Simulation summary

formula & symmetry & case & theory & remark & result & expt. \\
\hline
NaLiSn$_{3}$O$_{7}$ & P$\bar{1}$ & - & r2SCAN+rVV10 & - & incompressibility 61 GPa & - \\
BaSrTa2O7 & Immm & - & DFT-HSE06 & - & V/N 14.4 Å³/atom & volume 14.35 Å³/atom (diffraction) \\
Tl$_{3}$Y$_{3}$WO$_{12}$ & R3 & - & DFT-HSE06 & - & theoretical E$_{g}$ 3.33 eV & - \\
Zn$_{5}$I$_{2}$O$_{12}$ & P312 & - & DFT-r2SCAN & - & mass density 6.31 g/cm3; cohesive energy of the solid 3.24 eV atom⁻¹ & - \\
kesterite Cu$_{2}$ZnSiS$_{4}$ & I$\bar{4}$ & - & DFT-r2SCAN & - & V/N 17.9 Å³/atom & Cu2ZnSiS4 (Pmn21): volume 18.26 Å³/atom (296 K, diffraction) \\
La-123 (Ba$_{2}$LaCu$_{3}$O$_{7}$) & - & - & DFT-r2SCAN & - & ΔE$_{f}$ -2.03 eV atom⁻¹ & - \\
RaHfSe$_{3}$ & Pnma & - & DFT-r2SCAN & - & modulus of rigidity (G) 15 GPa; Young's modulus (Y) 40 GPa & - \\
Ti2NbAu2B4 & P-3m1 & (0001) surface & DFT-r2SCAN & on (0001), next to Au & kinetic barrier to dissociative adsorption of H$_{2}$O gas with the r2SCAN meta-GGA 1.39 eV; energy barrier for H$_{2}$O dissociation from the molecularly adsorbed state (r²SCAN) 1.66 eV; E$_{TS}$ for H$_{2}$O dissociation in r2SCAN 1.39 eV & - \\
HfPt$_{6}$Sn & P4/mmm & - & DFT-r2SCAN & - & modulus of rigidity (G) 82 GPa; Young's modulus (Y) 220 GPa & - \\
MnNiSi & Pnma & (101) facet & DFT-r2SCAN & - & electron work function 4.35 eV & - \\
SrV$_{2}$O$_{6}$ & Pbcn & - & DFT-r2SCAN & - & magnetic moment per atom 0.00 μB/atom & - \\
RbZr$_{6}$O$_{12}$ & R$\bar{3}$ & - & DFT-PBEsol & - & theoretical E$_{g}$ 0.00 eV & - \\
Li2RhSb & F-43m & - & r2SCAN+rVV10 & - & modulus of rigidity (G) 37 GPa; Young's modulus (Y) 99 GPa & - \\
3R-TaSe$_{2}$ & R3m & - & r2SCAN+D4 & - & incompressibility 43 GPa & TaSe2 (phase not stated): bulk modulus 44 GPa \\
Sn$_{2}$TeS & P2$_{1}$/m & (10$\bar{1}$) facet & r2SCAN+rVV10 & perhaps lowered by a distortion & surface energy per unit area 0.35 J/m² & - \\
ZnMo$_{2}$O$_{4}$ & P2 & - & r2SCAN+U & - & ΔE$_{f}$ -1.69 eV atom⁻¹ & - \\
BaMg$_{6}$Al$_{6}$Ti$_{2}$O$_{20}$ & R$\bar{3}$ & - & r2SCANh & - & theoretical minimum direct band gap 5.15 eV; theoretical SOC-corrected band gap 5.11 eV; mass density 4.15 g/cm3; decomposition energy (negative if stable) 66 meV atom⁻¹ & - \\
TiTa2WP4 & Pmm2 & (001) surface & RPBE & - & RPBE molecular adsorption energy of N$_{2}$ -1.49 eV & - \\
Ta$_{4}$BeSi$_{3}$As$_{4}$ & P$\bar{4}$2m & (001) facet & DFT-r2SCAN & - & surface energy per unit area 0.87 J/m² & - \\
Sc$_{6}$SbSe$_{3}$ & P2$_{1}$/m & - & DFT-r2SCAN & - & incompressibility 70 GPa & - \\
Bi$_{2}$O$_{3}$ & Fd$\bar{3}$m & - & DFT-r2SCAN & - & V/N 18.1 Å³/atom & Bi2O3 (P-421c): volume 16.91 Å³/atom (diffraction) \\
Cd7(SH)S6Cl & P21/m & - & HSE06+D3 & - & theoretical E$_{g}$ 2.42 eV & - \\
GeTe & I4/mmm & - & DFT-PBEsol & - & magnetic moment per atom 0.00 μB/atom & - \\
TiSi$_{2}$O$_{6}$ & C2/c & (21$\bar{1}$) facet & DFT-r2SCAN & perhaps lowered by a distortion & surface energy per unit area 1.42 J/m² & - \\
PbCl$_{4}$ & C2/c & - & r2SCAN+rVV10 & - & incompressibility 10 GPa & - \\
SrLaTiN$_{3}$ & C2/c & - & DFT-r2SCAN & - & ΔE$_{f}$ -1.60 eV atom⁻¹ & - \\
ScHfN$_{2}$ & P$\bar{3}$m1 & $\mathrm{V_{N}}^{×}$ center & DFT-r2SCAN & - & total magnetic moment change ΔM upon vacancy formation 0.00 μ_B & - \\
SrHfSiO$_{5}$ & C2/c & - & a learned potential, harmonic, on a structure that the potential relaxed and DFT didn't & - & lowest zone-center optical phonon frequency (MLIP, imaginary shown as negative) 31 1/cm; MLIP highest zone-center phonon frequency without the non-analytical correction 980 1/cm; minimum phonon frequency over cell-doubling q-points with a machine-learned interatomic potential (negative values denote imaginary frequencies) 19 1/cm; most negative phonon frequency (MLIP, 0 if no imaginary modes) -25 1/cm; highest phonon frequency from a machine-learned interatomic potential 1014 1/cm & - \\
9R-BaRuO$_{3}$ & R$\bar{3}$m & - & DFT-PBEsol & - & modulus of rigidity (G) 45 GPa; Young's modulus (Y) 121 GPa & - \\
hexagonal LaN₂Sc & P6₃/mmc & - & DFT-r2SCAN & - & magnetic moment per atom 0.00 μB/atom & - \\
RuSn$_{4}$Te$_{2}$ & P$\bar{3}$m1 & - & DFT-r2SCAN & - & theoretical E$_{g}$ 0.00 eV & - \\
B3 AlP & - & - & DFT-r2SCAN & - & mass density 2.34 g/cm3; decomposition energy (negative if stable) -587 meV atom⁻¹; cohesive energy of the solid 4.23 eV atom⁻¹ & density 2.42 g/cm³ (zincblende, 298 K), cohesive energy 4.21 eV per atom (atomisation enthalpy) \\